We ran r2SCANh on anatase-type ZrO2 (space group I41/amd) and found that its optical permittivity ε_opt is 3.90, its lowest zone-center optical phonon frequency is 139 1/cm and its maximum zone-center phonon frequency with LO-TO splitting is 803 1/cm. In experiments on ZrO2 (phase not stated), the electronic permittivity is 4.84.
We ran r2SCAN+rVV10 on BiSb2Se4 (space group R-3m) and found that its heat of formation is -0.22 eV atom⁻¹.
We ran r2SCAN+U on wolframite NiWO4 (remark: with a line 98% as strong at 551 cm⁻¹) and found that its phonon frequency with the largest IR intensity is 740 1/cm.
We ran r²SCAN on a (411)-oriented V5Si3 surface (space group I4/mcm) and found that its electron work function is 4.28 eV.
When BaSr2Y6O12 (space group P-6) is calculated with r²SCAN, the calculated density is 5.47 g cm⁻³, the E_compound − E_competing phases is 16 meV atom⁻¹ and the cohesive energy is 6.66 eV atom⁻¹.
We ran r2SCAN+rVV10 on zinc-blende GaBi (space group F-43m) and found that its calculated bandgap energy is 0.00 eV.
When Fe3InSn2 (space group P6/mmm) is calculated with r²SCAN, the heat of formation is 0.05 eV atom⁻¹.
We ran LDA on Gd4Au2O9 (space group Pbcn) (compare: elements) and found that its volume V calculated within the local density approximation (LDA) is 13.08 Å³ per atom, its LDA-calculated formation enthalpy ΔHf at 0 K is -2.729 eV atom⁻¹ and its highest LDA on-site magnetic moment is 6.76 μB. When it is measured, the volume is 14.50 Å³/atom (diffraction).
We ran r2SCAN, without spin-orbit coupling, over all directions on K2TeO3 (space group P-3) and found that its average electron effective mass is 1.25 mₑ.
We ran r²SCAN on BiMg2VO6 (space group Pnma) and found that its optical permittivity ε_opt is 3.77, its lowest zone-center optical phonon frequency is 37 1/cm, its maximum zone-center phonon frequency with LO-TO splitting is 977 1/cm and its mean infrared-active phonon frequency is 105 1/cm.
We ran anisotropic Eliashberg theory in r2SCAN on Ti3Cu2 (space group P4/nmm) (spin-orbit: if heavy) and found that its anisotropic Eliashberg Tc (r2SCAN, with any spin-orbit correction) is 0.0 K.
We ran r2SCAN+U on a (01-12)-oriented Na4Cu3FeO8 surface (space group R-3m) and found that its surface formation energy is 0.67 J/m2.
We ran r2SCAN+rVV10 on Pb2EuI6 (space group P-31m) (temperature: 300) (remark: without scattering by spins) and found that its largest eigenvalue of κ_lat (r2SCAN, phonon BTE, T = 300 K) is 0.84 W m⁻¹ K⁻¹, its isotope-pure κph at room temperature, averaged over directions (BTE, r2SCAN) is 0.68 W m⁻¹ K⁻¹, its κL along a at room temperature (BTE, r2SCAN) is 0.84 W m⁻¹ K⁻¹, its κ_lat,b (300 K, BTE, r2SCAN) is 0.84 W m⁻¹ K⁻¹ and its r2SCAN BTE lattice thermal conductivity along c at room temperature is 0.36 W m⁻¹ K⁻¹.
When PrPd2Ga3 (space group P6/mmm) is calculated with r²SCAN, the G is 54 GPa and the elastic modulus (E) is 141 GPa.
We ran r²SCAN on wurtzite MgSe and found that its bulk modulus K is 50 GPa. In the lab, MgSe (Fm-3m) shows a bulk modulus of 62.8 GPa (powder, energy-dispersive X-ray diffraction under pressure).
When 3R-CuCrO2 is calculated with r2SCAN+U, the calculated density is 5.60 g cm⁻³ and the E_compound − E_competing phases is -59 meV atom⁻¹.
We ran r²SCAN on a (100)-oriented VPd6Al surface (space group Fm-3m) and found that its surface formation energy is 1.77 J/m2.
When ZnIn2SnSb4 (space group I-42m) is calculated with r²SCAN, the mean free path above which phonons carry half of the heat at room temperature (Boltzmann transport, r²SCAN) is 211.7 nm and the Γ_4ph/Γ_total of heat-carrying phonons at room temperature (r2SCAN, BTE) is 16.8 %.
We ran r²SCAN on AgAsSe (space group Pnma) and found that its V/N is 25.6 Å³ per atom.
When Sc2TiPt3 (space group P4/mmm) is calculated with r²SCAN, the calculated density is 11.67 g cm⁻³, the E_compound − E_competing phases is 77 meV atom⁻¹, the cohesive energy is 6.10 eV atom⁻¹ and the density of states at the Fermi level is 0.73 per eV per atom.
We ran r²SCAN on the (101) surface of CoPdSn4 (space group P4/mmm) and found that its electron work function is 4.39 eV.
When LiLuTeS (space group P3m1) is calculated with r²SCAN, the heat of formation is -1.74 eV atom⁻¹.
We ran HSE06 on Tl2SnP2S6 (space group P-3m1) and found that its min[E_CB2(k) − E_CB1(k)] for k near the CBM (HSE06, up to 5 eV) is 1.46 eV and its average effective mass of the heavier carrier (HSE06) is 0.662 mₑ.
When Th4Si3S (space group I4/mmm) is calculated with G0W0@r2SCAN, the τe at 2 eV (G₀W₀) is 8.8 fs, the inelastic mean free path (IMFP) of 2 eV electrons from G₀W₀ is 1.5 nm, the inelastic mean free path (IMFP) of 5 eV electrons from G₀W₀ is 0.3 nm, the hot-hole lifetime at 2 eV (G0W0) is 4.7 fs and the hot-hole inelastic mean free path λh at 2 eV from one-shot GW is 1.73 nm.
We ran r2SCAN+rVV10 on Bi2TeS2 (space group R3m) and found that its static εr is 63.3.
When a (10-10)-oriented Zr6NiBi2 surface (space group P-62m) (non-spin-polarized) is calculated with r²SCAN, the electron work function is 3.88 eV.
When HfTiN2 (space group R-3m) is calculated with Eliashberg theory (on r2SCAN's linear response, with PBEsol's spin-orbit correction), the linear specific heat coefficient γel (r2SCAN, incl. any SOC correction) is 6.59 mJ/(mol K²), the anisotropic Eliashberg Tc (r2SCAN, with any spin-orbit correction) is 11.5 K, the λ is 0.80, the isotropic Eliashberg Tc is 10.6 K, the relative spread of the superconducting gap over the Fermi surface (r2SCAN, with any SOC correction) is 48 % and the clean-limit London penetration depth (r2SCAN, with any spin-orbit correction) is 38 nm.
When Cs2HgAlBr6 (space group Fm-3m) is calculated with r2SCAN+rVV10, the V/N is 32.7 Å³ per atom.
When ordered AgIn0.5Ga0.5TeSe (space group C2) is calculated with r2SCAN+rVV10, the V/N is 28.8 Å³ per atom.
We ran r²SCAN on Lu4Hf3O12 (space group P-1) and found that its G is 87 GPa and its elastic modulus (E) is 224 GPa.
When ordered HgSe0.75S0.25 (space group P3221) is calculated with r2SCAN+rVV10, the calculated bandgap energy is 1.17 eV.
When orthorhombic perovskite NaTaO3 (space group Pnma) is calculated with HSE06, the calculated bandgap energy is 4.21 eV. As measured, it has a band gap of 4.1 eV (orthorhombic, direct).